First-principles data

When Au1 Ni3 Zr8 (C222) is calculated with DFT-r2SCAN, the bare Drude plasma energy is 2.53 eV, the minimum unscreened ħω_p over polarizations is 2.31 eV, the lowest volume plasmon energy E_p is 15.62 eV, the localized surface plasmon resonance quality factor −ε_1/ε_2 at 633 nm is 0.44, the solar absorptance α_s (opaque) is 34 % and the visible light transmittance of a 10 nm film is 23 %.
When Ga8 Pt1 Y2 (P4/mmm) is calculated with DFT-r2SCAN, the bare Drude plasma energy is 5.34 eV, the minimum unscreened ħω_p over polarizations is 3.71 eV, the lowest volume plasmon energy E_p is 14.17 eV, the localized surface plasmon resonance quality factor −ε_1/ε_2 at 633 nm is 0.30, the solar absorptance α_s (opaque) is 32 % and the visible light transmittance of a 10 nm film is 17 %.
When Ca1 O24 Y15 (C2) is calculated with DFT-r2SCAN, the 44 component of the elastic stiffness tensor in Voigt notation is 67.2 GPa, the 55 component of the elastic stiffness tensor in Voigt notation is 44.4 GPa, the 66 component of the elastic stiffness tensor in Voigt notation is 66.2 GPa, the 15 component of the elastic stiffness tensor in Voigt notation is 0.4 GPa, the 25 component of the elastic stiffness tensor in Voigt notation is -1.8 GPa and the 35 component of the elastic stiffness tensor in Voigt notation is 2.8 GPa.
When Cs1 F6 Pb1 Pd1 (Imma) is calculated with DFT-r2SCAN, the magnetization M is 0.00 μ_B/atom.
When Ga1 Ge1 Ru2 (P4/mmm) is calculated with DFT-r2SCAN, the intraband plasma frequency is 6.96 eV, the v_F,rms is 7.04 ×10⁵ m/s, the ρ·λ is 8.96 ×10⁻¹⁶ Ω m², the minimum plasma energy ħω_p is 6.65 eV, the maximum plasma frequency is 7.11 eV and the ρ × λ (best axis) is 8.74 ×10⁻¹⁶ Ω m².
We ran r²SCAN+rVV10 on C₁₂H₈F₁₂I₂N₂ (P1̄) and found that its V/N is 12.2 Å3/atom. In experiments on it, the volume is 12.85 Å³/atom (90 K, diffraction).
We ran DFT-r2SCAN on Co2 Ge3 Sc3 (Cmcm) (remark: metallic, and in good metals electrons carry most of the heat) and found that its B/G is 1.58, its P-wave velocity V_P is 5.99 km s⁻¹, its speed of sound (transverse waves) is 3.51 km s⁻¹, its average speed of sound is 3.89 km s⁻¹, its Debye temperature (Θ_D) is 455 K and its κ_L,min is 1.1 W/m·K.
We ran DFT-HSE06 on Fe1 O8 Pa1 Si2 (I4̄m2) and found that its calculated smallest valence-to-conduction band separation at the same k-point is 3.44 eV and its calculated band gap including spin-orbit coupling is 3.32 eV.